Computed values

Formula & Symmetry & System & Functional & Remark & Average volume per atom [Å^3/atom] & experiment \\
\hline
zircon-type ScVO$_{4}$ & I4$_{1}$/amd, no. 141 & under 4 GPa & DFT-PBEsol & - & 11.3 & ScVO4 (I41/amd) at ambient pressure: volume 11.79 Å³/atom (296 K, diffraction) \\
Mg$_{2}$ZnC$_{3}$N$_{6}$ & C2/m, no. 12 & - & DFT (LDA) & - & 10.4 & - \\
Y4Zr3TaAs4 & C2/m & - & DFT-PBEsol & - & 20.9 & - \\
MoP$_{2}$ & C2/m, no. 12 & - & DFT (r2SCAN) & - & 14.6 & - \\
CuMg$_{3}$Zn$_{2}$ & Amm2, no. 38 & - & DFT-PBEsol & - & 17.4 & - \\
Y$_{6}$Cr$_{2}$InN$_{3}$ & C2/m, no. 12 & - & DFT-PBEsol & not the ground state & 19.7 & - \\
kesterite-type Cu$_{2}$ZnGeSe$_{4}$ & - & - & DFT-PBEsol & - & 21.4 & Cu2ZnGeSe4 (I-42m): volume 21.73 Å³/atom (diffraction) \\
BaTaNbF$_{6}$ & P312, no. 149 & - & DFT (LDA) & - & 14.1 & - \\
Y$_{3}$Zn$_{2}$Si & P4/mmm, no. 123 & - & GAM & - & 22.2 & - \\
GeSn2 & P3m1 & +1.5% uniaxial strain along [0001] & DFT-PBEsol & - & 31.1 & - \\
AlBP$_{2}$ & P$\bar{4}$m2, no. 115 & - & DFT (r2SCAN) & - & 15.8 & - \\
Sc$_{3}$AgAl$_{2}$ & P4/mmm, no. 123 & - & DFT (r2SCAN) & - & 19.6 & - \\
NaLiCu$_{2}$S$_{2}$ & Imm2, no. 44 & - & DFT (r2SCAN) & - & 16.4 & - \\
IrCu$_{8}$ & I4/mmm, no. 139 & +1.5% uniaxial deformation along [110] & hybrid DFT (HSE06) & - & 12.2 & - \\
Sr$_{2}$Co$_{3}$Ge & R$\bar{3}$m, no. 166 & - & hybrid DFT (HSE06) & doubtful: the cell isn't fully relaxed & 20.7 & - \\
Cd4SSeTe2 & P3m1 & - & r2SCAN+D3(BJ) & - & 30.5 & - \\
BaMg$_{2}$P$_{2}$ & Fddd, no. 70 & - & DFT (r2SCAN) & - & 25.3 & - \\
C49 HfSi$_{2}$ & Cmcm, no. 63 & - & rev-vdW-DF2 & - & 16.3 & volume 16.23 Å³/atom (diffraction) \\
RuCu$_{8}$ & I4/mmm, no. 139 & - & PET-OMat-S (machine-learned potential) & - & 12.1 & - \\
SrRuSi$_{3}$ & I4mm, no. 107 & - & OFR2 & - & 18.0 & - \\
TiTa2C2 & Immm & - & DFT (r2SCAN) & - & 12.7 & - \\
V3Ni2 & I4/mmm & +1% uniaxial strain along [001] & DFT (r2SCAN) & - & 12.0 & - \\
tetragonal AgGaS$_{2}$ & - & - & PBEsol+D3(BJ) & - & 20.3 & volume 21.30 Å³/atom (diffraction) \\
PbF$_{4}$ & I4/mmm, no. 139 & ε$_{biax}$ = +0.5% in the (001) plane & rev-vdW-DF2 & - & 15.2 & unstrained PbF4 (I4/mmm): volume 14.48 Å³/atom (diffraction) \\
CdAg2SnS4 & I-4 & - & DFT-PBEsol & - & 23.8 & - \\
BaMgO$_{2}$ & P4/nmm, no. 129 & - & DFT-PBEsol & - & 14.8 & - \\
Au4BrCl3 & Amm2 & - & DFT-PBEsol & - & 27.5 & - \\
BaMgSe$_{2}$O$_{6}$ & R$\bar{3}$, no. 148 & - & r2SCANh+SOC & - & 14.8 & - \\
MgTa$_{2}$S$_{6}$ & C2/m, no. 12 & - & MACE-MPA-0 (machine-learned potential) & - & 26.7 & - \\
Ba$_{2}$IrZnN & P4/mmm, no. 123 & -2% uniaxial deformation along [110] & DFT-PBEsol & - & 24.3 & - \\
NbRuIrCo & Pmmm, no. 47 & under 3 GPa & DFT (r2SCAN) & - & 13.6 & - \\
Pt$_{2}$CuAl$_{5}$ & Pm, no. 6 & - & MACE-MPA-0 (machine-learned potential) & doubtful: it relaxed to a cell whose proportions differ from the given one's by over 8% & 14.8 & - \\